First-principles data

[HSE06] HfPtSe4, two-dimensional crystal: theoretical energy gap = 1.3 eV
[SevenNet-0 (machine-learned potential)] 3R-NbS2 [R3m], two-dimensional crystal, layer count 1 (remark: doubtful: it includes the strain energy of another functional's geometry): E_f = -1.0 eV atom⁻¹
[HSE06+D3(BJ)] MgCd2Zn3O6 [R3] (remark: doubtful: it includes the strain energy of another functional's geometry): E_mix (ref. MgZnO2 and CdZnO2, both P3m1) = -5.282 meV/atom
[PBE] CdHg2Zn3Se6 [Cm]: smallest interatomic separation = 2.471 Å
[PBEsol] orthorhombic MgZnSiO4 [I212121], aluminum dopant on a zinc site, 1 out of 4 (remark: doubtful): total spin moment m_s of the cell = 0.282 μ_B, largest single-site spin moment (m_max) = 0.037 μ_B
[PBE] orthorhombic TiWTa2Ge4Si4 [C222] (remark: doubtful: it includes the strain energy of another functional's geometry): E_f = -0.2 eV atom⁻¹
[PBE] monoclinic PdTiMoS6 [Cm], two-dimensional crystal, number of layers: 3: theoretical energy gap = 0.0 eV
[PET-OMat-S (machine-learned potential)] Fe3CoPdNi [Cm], (010) surface, 5.4 Å film: specific surface energy = 2.2 J/m²
[HSE03] trigonal Pb3S2Se(10-10) slab [P-3m1], 14.6-Å-thick slab: E_vac − E_VBM = 5.0 eV
[LDA] wurtzite GaSb [P63mc], (10-10) surface, 3.7 Å film: theoretical energy gap = 1.2 eV; vs experiment: GaSb (P63mc): band gap 0.84 eV (nanostructure, monochromated valence EELS onset)
[PBEsol] orthorhombic As2O5 [Fdd2], neutral oxygen vacancy (site 1 of 3), supercell of 28 atoms: average outward breathing displacement of the defect's nearest neighbours = -0.147 Å, maximum host-atom displacement = 0.192 Å
[AM05] rhombohedral Ba2N(10-11) slab [R-3m], 6.7-Å-thick slab: mean density of states in a window of roughly ±0.2 eV centred on E_F = 0.412 states/eV per atom
[revPBE] orthorhombic Ni3PtPd2Au2 [Fmm2]: net magnetization = 0.3 Bohr magnetons per atom
[PBEsol] α-MoB2(10-11) slab, 6.1-Å-thick slab: specific surface energy = 1.4 J/m²
[WC] rhombohedral Bi(11-20) slab [R-3m], 11.5-Å-thick slab: work function φ = 4.1 eV; vs experiment: Bi (R-3m): work function 4.22 eV (photoelectric)
[rSCAN] orthorhombic TaNbW6Si6Ge2 [Fmm2]: mean density of states in a window of roughly ±0.4 eV centred on E_F = 0.554 states/eV per atom
[RPBE] orthorhombic WSiGe(010) slab [Cmmm], 11.9-Å-thick slab: mean density of states in a window of roughly ±0.2 eV centred on E_F = 0.434 states/eV per atom
[SevenNet-0 (machine-learned potential)] orthorhombic IrNiSi2 [Pmm2]: bulk modulus = 230 GPa
[GFN1-xTB (tight binding)] hexagonal WMoS2Se2 [P-6m2], chromium dopant on a tungsten site, 1 out of 4 (remark: doubtful: it relaxed to a cell whose proportions differ from the given one's by over 8%): theoretical largest energy gap near the Fermi level = 0.537 eV, theoretical energy gap between occupied and unoccupied states = 0.537 eV; vs experiment: WMoS2Se2 (alloy, P63/mmc): optical gap 1.74 eV (nanostructure, UV-Vis absorbance)
[r2SCAN+rVV10] MnPtSb, thin (110)-oriented layer, film thickness ~11 Å: work function φ = 4.7 eV
[PBE] pyrite-type HAlO2(001) slab, 4.8-Å-thick slab: CBM depth below vacuum = 2.4 eV
[PBEsol] Cd2PCl [P3m1], (11-20) surface, 8.6 Å film: specific surface energy = 0.2 J/m²
[PBE] LiNbO3-type MgSiO3: a-axis length = 4.877 Å, unit cell dimension c = 12.57 Å, volumetric mass density = 3.863 g/cc, nearest-neighbor distance averaged over all atoms = 1.820 Å, smallest interatomic separation = 1.771 Å; vs experiment: MgSiO3 (enstatite, orthorhombic, Pbca): density 3.2 g/cm³
[PBE] tetragonal CSi9 [I-4m2], phosphorus dopant on a silicon site (site 1 of 5), 1 out of 45: substitution energy = 0.0 eV